Cd2Zn2Se3Te [Cm, No. 8] by HSEsol → calculated band gap 1.65 eV
SrLaS2F [P4/nmm, No. 129] by vdW-DF-cx → atomic volume 23.6 Å³ per atom
Cs2RbMg3H9 [R-3m, No. 166], uniaxial [11-20] strain of -2% by r2SCAN → calculated band gap 3.46 eV
CsGaSe2 [C2/c, No. 15], pressurized to 2 GPa by HSE06 → calculated band gap 3.52 eV
Ti5Pb [Cmmm] by PBEsol (remark: without LO-TO splitting) → maximum zone-center phonon frequency (no LO-TO splitting) 276 cm-1
fluorite-type Al2Cu by r2SCAN+rVV10 (remark: doubtful: it includes the strain energy of another functional's geometry) → energy relative to the I4/mcm phase -37.07 meV atom⁻¹
wurtzite BeS [P63mc, No. 186], biaxially strained by -1.5% in the (11-20) plane by r2SCAN → lattice parameter a 3.405 Å, c-axis length 5.581 Å, density 2.407 g cm⁻³, average distance from each atom to its closest neighbor 2.087 Å, minimum first-shell distance around Be 2.087 Å, maximum distance from Be to its first-shell neighbors 2.102 Å; vs experimental value: unstrained BeS (cubic, F-43m): density = 2.36 g/cm³ (298 K)
BaZrN2 [I-42d, No. 122] by PET-OMat-S (machine-learned potential) → lowest optical phonon frequency at Γ (imaginary shown as negative) 99.74 cm-1
HfAg2Zn [Fm-3m, No. 225] by MACE-MPA-0 (machine-learned potential) (remark: without LO-TO splitting) → maximum zone-center phonon frequency (no LO-TO splitting) 137 cm-1
K2AuBr4 [P4/mmm] by r2SCAN → atomic volume 34.3 Å³ per atom
LiFeF4 [Cmmm, No. 65] by HSE06 → lattice parameter a 6.396 Å, cell length b 6.796 Å, c-axis length 3.060 Å, density 3.465 g cm⁻³, average distance from each atom to its closest neighbor 1.936 Å
Nb2Se3 [P21/m, No. 11] by PBEsol → atomic volume 19.5 Å³ per atom; vs experimental value: volume = 20.02 Å³/atom (diffraction)
ZrIn2Al [I4/mmm, No. 139] by PBEsol (remark: without LO-TO splitting) → maximum zone-center phonon frequency (no LO-TO splitting) 275 cm-1
Mg3Mn2HgTe6 [P3m1, No. 156] by r2SCAN+rVV10 (remark: not the ground state) → hole conductivity effective mass (directional harmonic mean) 0.354 m_0, maximum local spin moment 4.584 μ_B
CoNi4 [Immm, No. 71] by SCAN → density of states within about 0.2 eV of the Fermi energy 1.017 states/eV per atom, spin polarisation of the electronic states near the Fermi level -72.60 %, maximum local spin moment 1.966 μ_B
Co2Fe [C2/c, No. 15], uniaxial [010] strain of +2.4% by PBEsol+DMFT → largest local d moment surviving at long times in the paramagnet 1.386 μ_B, largest instantaneous d-shell magnetic moment 2.229 μ_B, effective mass enhancement 2.303
PtCu [Pmmn] by r2SCAN → density of states within about 0.2 eV of the Fermi energy 0.832 states/eV per atom, Fermi velocity averaged over the Fermi surface 3.626 10⁵ m/s, Hill-averaged shear modulus GH 52.75 GPa, Hill Young's modulus EH 146.2 GPa, ν_VRH 0.386, polycrystalline longitudinal sound velocity 4.239 km s⁻¹
Mg2Sc [Fd-3m, No. 227] by HSE06 → calculated band gap 0.00 eV
AuAsCO [P21/m, No. 11] by rVV10 → mean distance between the gold site and the 2 closest atoms 2.548 Å
Rb2YScSe2S2 [P2/m, No. 10] by SevenNet-0 (machine-learned potential) → Hill-averaged shear modulus GH 21.85 GPa, Hill Young's modulus EH 55.52 GPa, maximum zone-centre phonon frequency ω_max of the modelled cell 242.7 cm-1, excess enthalpy over a mechanical mixture of P2/m Rb2YScSe4 and P2/m Rb2YScS4 5.298 meV atom⁻¹, ν_VRH 0.271, polycrystalline longitudinal sound velocity 4.230 km s⁻¹
KCa2InBr6 [R3, No. 146], constrained to the KSr2InBr6 lattice by r2SCAN → lowest optical phonon frequency at Γ (imaginary shown as negative) 28.06 cm-1, average ε∞ 2.950, direction-averaged n(0) 1.717, birefringence (ne − no) -0.014
Y6Al2O [Fm-3m, No. 225] by HSE06 (remark: doubtful: it includes the strain energy of another functional's geometry) → ΔHf -0.85 eV per atom
Ag2HgGeS2Te2 [Fmm2, No. 42] by PBEsol → density of states within about 0.2 eV of the Fermi energy 0.099 states/eV per atom
BeHg3S4 [P-43m, No. 215] by PBEsol → birefringence (ne − no) 0.000